DFT results

Ba3MgRe2N6 (P-3m1, trigonal) by r²SCAN => volume 19.2 Å³ per atom
RhZnSn4 (I4/mcm, tetragonal) by r²SCAN => volume 21.6 Å³ per atom
Ca3AgIn (Cmcm, orthorhombic) by r²SCAN => volume 30.0 Å³ per atom
XeTe4O4F20 (P-1, triclinic) by r2SCAN+rVV10 => volume 14.3 Å³ per atom
MgSn2Se4 (C2) by r2SCAN+rVV10 => volume 29.4 Å³ per atom
Co2Mn3S8 (C2/m) by r²SCAN => volume 17.7 Å³ per atom
MnFeCo14 (Cmmm, orthorhombic) by r²SCAN => volume 11.2 Å³ per atom
HfNiB4 (Pbam) by r²SCAN => volume 8.7 Å³ per atom
C2H7NaO4S2 (Pna21, orthorhombic) by r2SCAN+rVV10 => volume 10.8 Å³ per atom [experiment: volume 11.29 Å³/atom (223 K, diffraction)]
CsPOS2 (Immm, orthorhombic) by r2SCAN+rVV10 => volume 28.6 Å³ per atom
Mg5Zn3 (I4/mcm, tetragonal) by r²SCAN => volume 19.3 Å³ per atom
RbK2PuBr6 (P21/c, monoclinic) by r2SCAN+U => volume 38.6 Å³ per atom
CrPTe (P213, cubic) by r²SCAN => volume 20.3 Å³ per atom
Mg8Zn2In (Immm, orthorhombic) by r²SCAN => volume 20.9 Å³ per atom
YCo2GeC (Cmcm, orthorhombic) by r²SCAN => volume 13.5 Å³ per atom
Sr2CrNpS6 (P21/c) by r²SCAN => volume 22.9 Å³ per atom
Sr2Mg3In4Al (P-4m2, tetragonal) by r²SCAN => volume 27.0 Å³ per atom
PbSbSe2F (P4/nmm, tetragonal) by r2SCAN+rVV10 => volume 23.7 Å³ per atom
Rb2CaUSe4 (P2/m, monoclinic) by r2SCAN+rVV10 => volume 31.1 Å³ per atom
BaCaPa2O7 (I-4m2, tetragonal) by r²SCAN => volume 17.6 Å³ per atom
Ni5RhZn4 (P4/mmm, tetragonal) by r²SCAN => volume 11.7 Å³ per atom
C8H10O4 (P-1, triclinic) by r2SCAN+rVV10 => volume 8.8 Å³ per atom [experiment: volume 9.33 Å³/atom (293 K, diffraction)]
RbTlCoO3 (P-1, triclinic) by r2SCAN+U => volume 17.8 Å³ per atom
Ag2CuPt2O6 (C2/m, monoclinic) by r2SCAN+U => volume 14.0 Å³ per atom